Computed values

When HfZrTi2N2 (Pm) is calculated with r2SCAN+SOC, the calculated band gap is 0.00 eV.
We ran PBEsol on tetragonal Zr2ReRh (P4/mmm, No. 123) (remark: doubtful) and found that its mean carrier speed at the Fermi energy is 4.575 10⁵ m/s.
We ran SCAN on Rh2CdHg3 (Cmmm) (-3% uniaxial strain along [010]) and found that its calculated band gap is 0.00 eV.
When tetragonal BaEu4Y (P4/mmm, No. 123) (on the lattice of BaEu4Ca) is calculated with r²SCAN (remark: without LO-TO splitting), the ω_max(Γ) is 93 cm⁻¹.
We ran SCAN on cubic cesium hexafluorotitanate (Cs2TiF6) (Fm-3m, No. 225) and found that its volume is 20.0 Å³ per atom. When Cs2TiF6 (P-3m1) is measured, the volume is 18.59 Å³/atom (295 K, diffraction).
When orthorhombic Ti3Si (Pmmn, No. 59) is calculated with PET-OMat-S (machine-learned potential), the volume is 15.6 Å³ per atom.
We ran r²SCAN on monoclinic Na2ThSnS4 (P2/m, No. 10) and found that its formation energy is -1.54 eV atom⁻¹.
We ran PET-OMat-S (machine-learned potential) on hexagonal Mo6GeSi2 (P-62m, No. 189) and found that its volume is 15.0 Å³ per atom.